At the DFT (PBE) level, GeSiN2O (space group Cm) (-2.25% biaxial strain in the (001) plane, other dimensions held) (remark: doubtful) shows an energy relative to the unstrained cell of 12.42 meV/atom.

At the LAK level, the hafnium molybdenum sulfide HfMoS<sub>5</sub> (space group I4mm) (under an applied pressure of 3 GPa) shows a density of states within about 0.2 eV of the Fermi level of 0.480 states/eV per atom.

According to vdW-DF-cx, the strontium lead titanium oxide SrPbTi<sub>2</sub>O<sub>6</sub> (space group P4/mmm) (biaxially strained by -2% in the (001) plane) (remark: doubtful) has a hole mass (harmonic mean over directions) of 1.380 m_e.

According to GW (G₀W₀@PBEsol), the gold tungsten sulfide Au<sub>2</sub>WS<sub>4</sub> (space group P-42m) (under uniaxial strain of +3% in the [110] direction) has a calculated smallest direct gap of 1.768 eV.

According to PBE+U, GdNiP (space group P63/mmc) has a largest spin moment on one atom of 6.950 μB.

According to revPBE, the cesium silver oxide CsAg<sub>3</sub>O<sub>2</sub> (space group P-3m1) has a hole mass (harmonic mean over directions) of 0.888 m_e.

According to DFT (PBE), SnGaAlCd<sub>3</sub>O<sub>8</sub> (space group Cm) (biaxially strained by +2% in the (010) plane) has a longest distance from Al to its first shell of neighbours of 1.939 Å and a strain normal to the (010) plane of -1.962 %.

At the HSE06@PBE level, HfSnSiO<sub>6</sub> (space group P2) (+3% strain along [010], no Poisson relaxation) shows a calculated band gap of 5.23 eV.

At the DFT (PBE) level, CoNi2Si6 (space group P-3m1) (+1% biaxial strain in the (0001) plane) shows a strain normal to the (0001) plane of -0.464 %.

According to DFT (PBE), Pb<sub>2</sub>SeTe (space group R-3m) (biaxially strained by -1% in the (0001) plane) has an energy relative to the unstrained cell of 1.384 meV/atom and a mean in-plane stress, positive in tension of -0.651 GPa.

According to DFT (PBEsol), the barium aluminum titanium oxide BaAl<sub>2</sub>TiO<sub>6</sub> (space group R32) has an energy of formation of -2.79 eV per atom.

At the MACE-MPA-0+D3(BJ) (machine-learned potential) level, Sn<sub>2</sub>Cs<sub>2</sub>Cl<sub>3</sub>Br<sub>3</sub> (space group P-4m2) (under uniaxial strain of +1.2% in the [100] direction) shows an energy relative to the unstrained cell of 0.783 meV/atom and a uniaxial stress, positive in tension of 0.561 GPa.

At the HSE06@PBE level, Ba<sub>2</sub>OI<sub>2</sub> (space group Ibam) (biaxially strained by -2.25% in the (001) plane) shows a calculated band gap of 4.25 eV.

According to RPBE, an atomically thin sheet of CrSiTe<sub>3</sub> (biaxial in-plane strain ε = +3%) has an ionization potential of 5.25 eV.

According to r2SCAN meta-GGA, the Ti-Ru-Al compound TiRu<sub>3</sub>Al<sub>6</sub> (space group Amm2) (under an applied pressure of 10 GPa) has a lattice constant a of 4.286 Å, a lattice constant b of 4.284 Å, a lattice constant c of 14.56 Å, a density of 6.373 g/cm³, a mean distance to the nearest neighbour of 2.530 Å and a shortest distance from Al to its first shell of neighbours of 2.478 Å.

According to HSE06 hybrid DFT, the barium zirconium hafnium oxide Ba<sub>2</sub>ZrHfO<sub>6</sub> (space group Fm-3m) has a calculated band gap of 4.90 eV.

According to r2SCAN meta-GGA, the cadmium scandium telluride CdSc<sub>2</sub>Te<sub>4</sub> (space group I-4) (under uniaxial strain of -3% in the [001] direction) has a mean transverse strain of 1.204 %.

At the DFT (PBE) level, anatase-type ZrO<sub>2</sub> (remark: without LO-TO splitting) shows a top optical phonon of 595 cm⁻¹. As measured, ZrO2 (monoclinic, P21/c) has a highest zone-centre phonon of 753 cm⁻¹ (powder, Raman spectroscopy).

At the DFT-LDA level, Cd2SSe (space group P3m1) (+0.8% biaxial strain in the (10-10) plane) (remark: doubtful: the gap is so narrow that the bands may be inverted) shows a mean electron mass of 0.05 electron masses.

According to DFT (PBEsol), Ni<sub>3</sub>PtGe<sub>2</sub>Si<sub>2</sub> (space group Pm) has a volume of 13.3 Å³ per atom.

According to DFT (PBE), the Ni-Fe compound Ni<sub>3</sub>Fe (space group I4/mmm) has a density of states within about 0.2 eV of the Fermi level of 1.015 states/eV per atom, a mean Fermi velocity of 2.375 10⁵ m/s, a spin polarisation near the Fermi level of -68.64 %, a largest spin moment on one atom of 2.866 μB and an energy relative to the Pm-3m structure of 17.98 meV/atom. In the lab, Ni3Fe (Cu3Au type, Pm-3m) shows an ordered moment of 2.99 μB (for Fe, ordered state).

At the DFT (PBEsol) level, MnP-type RuAs (under uniaxial strain of -2% in the [001] direction) shows a density of states within about 0.2 eV of the Fermi level of 0.722 states/eV per atom, an energy relative to the unstrained cell of 2.453 meV/atom and a uniaxial stress, positive in tension of -2.580 GPa.

According to Stillinger-Weber (force field), an atomically thin sheet of molybdenum telluride MoTe<sub>2</sub> (biaxial in-plane strain ε = -1.2%) has an energy relative to the unstrained cell of 3.690 meV/atom and a mean in-plane stress, positive in tension of -1.354 N/m.

According to r2SCAN meta-GGA, the cesium gold selenide CsAuSe (space group Cmcm) has an energy of formation of -0.90 eV per atom.